Simulation summary

Tl<sub>4</sub>TiO<sub>4</sub> in I-4, No. 82 was studied in DFT-r2SCAN, where its volume equals 20.7 A^3/atom.
Measurements on KAuF6 (R-3m) find a volume of 14.83 Å³/atom (diffraction). potassium hexafluoroaurate(V) (KAuF<sub>6</sub>) in R-3, No. 148 was studied in r²SCAN+rVV10, where its volume equals 13.9 A^3/atom.
Within DFT-r2SCAN, LaYPd<sub>6</sub> in P4/mmm, No. 123 is found to have a volume of 17.8 A^3/atom.
Within DFT-r2SCAN, La<sub>5</sub>Ni<sub>2</sub>Si<sub>3</sub> in Cmcm, No. 63 is found to have a volume of 24.7 A^3/atom.
In the lab, LaVO4 (P21/c) shows a volume of 13.90 Å³/atom (293 K, diffraction). lanthanum orthovanadate (LaVO<sub>4</sub>) in Cmce, No. 64 was studied in DFT-r2SCAN, where its volume equals 15.1 A^3/atom.
LiSbO<sub>2</sub> in C2/c, No. 15 was studied in DFT-r2SCAN, where its volume equals 16.1 A^3/atom.
Within DFT-HSE06, SnBaSi5N8 in Cm is found to have a volume of 13.0 A^3/atom.
Within DFT-r2SCAN, Lu<sub>3</sub>Si<sub>6</sub>N<sub>11</sub> in P4bm, No. 100 is found to have a volume of 11.6 A^3/atom.
Within r²SCAN+U, ZnMn<sub>12</sub>Al<sub>7</sub>Si<sub>11</sub>O<sub>44</sub>(AsO<sub>4</sub>) in P1, No. 1 is found to have a volume of 10.0 A^3/atom.
Within r²SCAN+rVV10, Ta<sub>2</sub>MoO<sub>8</sub> in Cmcm, No. 63 is found to have a volume of 13.8 A^3/atom.
Within r²SCAN+U, CoSc<sub>2</sub>O<sub>4</sub> in P4<sub>1</sub>22, No. 91 is found to have a volume of 11.9 A^3/atom.
Sn<sub>2</sub>Si<sub>5</sub>O<sub>12</sub> in I-42m, No. 121 was studied in DFT-r2SCAN, where its volume equals 18.9 A^3/atom.